First-principles data

r²SCAN+rVV10 run on Rb2CrO4 (space group Pnma) finished: shear modulus = 17 GPa, Young's modulus = 43 GPa
r²SCAN+rVV10 run on Sn5Te6 (space group C2/m, No. 12) finished: shear modulus = 17 GPa, Young's modulus = 45 GPa
r²SCAN+rVV10 run on BeCdSe2 (space group Pna2_1, No. 33) finished: shear modulus = 29 GPa, Young's modulus = 75 GPa
r²SCAN+D4 run on CdC2N2H10Cl4 (space group P2_1/c, No. 14) finished: shear modulus = 9 GPa, Young's modulus = 24 GPa
r²SCAN run on CuZn3InS5 (space group Cm) finished: shear modulus = 31 GPa, Young's modulus = 82 GPa
r²SCAN+rVV10 run on Ag2SiF6 (space group C2/m, No. 12) finished: shear modulus = 9 GPa, Young's modulus = 24 GPa
r²SCAN run on V4Ba12O19 (space group C2/m, No. 12) finished: shear modulus = 35 GPa, Young's modulus = 92 GPa
r²SCAN run on Zn3Ti2 (space group P4/m, No. 83) finished: shear modulus = 48 GPa, Young's modulus = 126 GPa
r²SCAN run on C14 Laves phase Fe2Ta finished: shear modulus = 103 GPa, Young's modulus = 263 GPa [experimental value: Young's modulus = 282 GPa (nanoindentation)]
r²SCAN+rVV10 run on Pd5Se2 (space group C2/c, No. 15) finished: shear modulus = 28 GPa, Young's modulus = 78 GPa
r²SCAN run on Os (space group P6_3/mmc, No. 194) finished: shear modulus = 280 GPa, Young's modulus = 691 GPa [experimental value: shear modulus = 275.2 GPa (single crystal, Hill average of measured single-crystal constants), Young's modulus = 620 GPa (hexagonal, 298 K)]
r²SCAN run on Zn2Au3La (space group P6/mmm, No. 191) finished: shear modulus = 37 GPa, Young's modulus = 100 GPa
r²SCAN run on CuAl2-type Mo2B finished: shear modulus = 157 GPa, Young's modulus = 402 GPa
r²SCAN run on TiMoN2 (space group P-6m2) finished: shear modulus = 226 GPa, Young's modulus = 550 GPa
r²SCAN run on SmNiIr (space group Imma) finished: shear modulus = 58 GPa, Young's modulus = 156 GPa
r²SCAN+rVV10 run on KFeH4P4O14 (space group P-1) finished: shear modulus = 25 GPa, Young's modulus = 63 GPa
r²SCAN+U run on Cr15Ca16SeO48 (space group P-1, No. 2) finished: shear modulus = 98 GPa, Young's modulus = 251 GPa
r²SCAN+rVV10 run on Sr3B2N4 (space group Pm-3m) finished: shear modulus = 39 GPa, Young's modulus = 100 GPa
r²SCAN+D4 run on NbWS4 (space group Pmmn) finished: shear modulus = 33 GPa, Young's modulus = 82 GPa
r²SCAN+rVV10 run on Hg2Ni2OF6 (space group Fd-3m) finished: shear modulus = 34 GPa, Young's modulus = 94 GPa
r²SCAN run on Ta2Hf2C3 (space group R-3m, No. 166) finished: shear modulus = 182 GPa, Young's modulus = 442 GPa
r²SCAN+rVV10 run on Cs3CuS2 (space group R-3c) finished: shear modulus = 5 GPa, Young's modulus = 14 GPa
r²SCAN+rVV10 run on Sr2GeSiAs4 (space group I-4) finished: shear modulus = 17 GPa, Young's modulus = 46 GPa
r²SCAN+U run on FeCuAg2O4 (space group P2/m, No. 10) finished: shear modulus = 40 GPa, Young's modulus = 110 GPa